Computed values

cubic Ni₅CoS₈ (F4̄3m), +0.8% axial strain in the [110] direction; r²SCAN; mean atomic volume: 15 A^3/atom
triclinic Sb₄Ta₂O₁₁ (P1̄), +3% (001) biaxial strain; GGA-PBEsol; mean atomic volume: 15 A^3/atom
tetragonal Bi₂Sc₂Cs₂S (I4/mmm); r²SCAN; mean atomic volume: 36 A^3/atom
orthorhombic AuCuAg₁₂ (Cmmm), -0.5% axial strain in the [100] direction; GGA-PBEsol; mean atomic volume: 16 A^3/atom
PbSnTe2 (P4/mmm); r²SCAN; mean atomic volume: 34 A^3/atom
tetragonal Mn₃Nb₂Zr (I4/mmm); MACE-MPA-0 (machine-learned potential); mean atomic volume: 15 A^3/atom
Nb5C4N (R-3m), at 5 GPa; MACE-MPA-0 (machine-learned potential); mean atomic volume: 11 A^3/atom
Sr6SiGeO2 (P4/mmm); GGA-PBEsol; mean atomic volume: 25 A^3/atom
orthorhombic CuPtRhTi (Pmmm), under 6 GPa pressure; r²SCAN; mean atomic volume: 13 A^3/atom
orthorhombic LaCN₂F (Cmcm); SevenNet-0 (machine-learned potential); mean atomic volume: 13 A^3/atom
tetragonal Cd₄CsN₂As (P4/mmm); GGA-PBEsol; mean atomic volume: 22 A^3/atom
cubic CrV₆Ge (Pm3̄), under 9 GPa pressure; PET-OMat-S (machine-learned potential); mean atomic volume: 13 A^3/atom
orthorhombic Ni₄NbZr₂Si₄ (Imm2); r²SCAN; mean atomic volume: 14 A^3/atom
tetragonal Ir₄Ni₃ (I4/mmm); MACE-MPA-0 (machine-learned potential); mean atomic volume: 13 A^3/atom
SrCa3Po4 (Pm-3m); r²SCAN; mean atomic volume: 36 A^3/atom
TaNbCo4 (P63mc); GGA-PBEsol; mean atomic volume: 12 A^3/atom
SrSn3Ti4O12 (Amm2), at 16 GPa; MACE-MPA-0+D3(BJ) (machine-learned potential); mean atomic volume: 11 A^3/atom
SbPSe (P4/nmm); r²SCAN+D3(BJ); mean atomic volume: 22 A^3/atom
rhombohedral PbGe₈C (R3m); GFN1-xTB (tight binding); mean atomic volume: 23 A^3/atom
hexagonal Ni₇Pt (P6̄m2), +1.5% axial strain in the [112̄0] direction; HSE06 (remark: doubtful: the cell isn't fully relaxed); mean atomic volume: 12 A^3/atom
orthorhombic Ag₂SrBaAsSb (Imm2); GGA-PBEsol; mean atomic volume: 27 A^3/atom
rhombohedral Pb₂SiC (R3m); r²SCAN; mean atomic volume: 22 A^3/atom
monoclinic ZnHgSe₂ (Cm), +0.75% axial strain in the [112̄0] direction; Stillinger-Weber (force field); mean atomic volume: 25 A^3/atom
ScBiO4 (Cmmm); LDA; mean atomic volume: 13 A^3/atom
tetragonal AlZn₂V₅ (I4/mmm); HSE06; mean atomic volume: 13 A^3/atom
orthorhombic Ti₃TaC₂Ge₂ (Pmm2), +1.6% axial strain in the [001] direction; r²SCAN-L; mean atomic volume: 14 A^3/atom
tetragonal Al₂PtRh (P4/mmm); vdW-DF2; mean atomic volume: 15 A^3/atom
Rh2Ir3Pt3 (C222); r²SCAN; mean atomic volume: 14 A^3/atom
tetragonal TiCdK₂O₄ (I4̄); AM05; mean atomic volume: 18 A^3/atom
CaAgSb (P-6m2); GAM (remark: doubtful: it relaxed to a cell whose proportions differ from the given one's by over 8%); mean atomic volume: 27 A^3/atom; vs observed: CaAgSb (Pnma): volume 24.75 Å³/atom (diffraction)
In5AlP6 (Pm), +2.25% biaxial strain in the (010) plane; MACE-MPA-0 (machine-learned potential); mean atomic volume: 26 A^3/atom
L12 ScIr3 (Pm-3m); LDA; mean atomic volume: 14 A^3/atom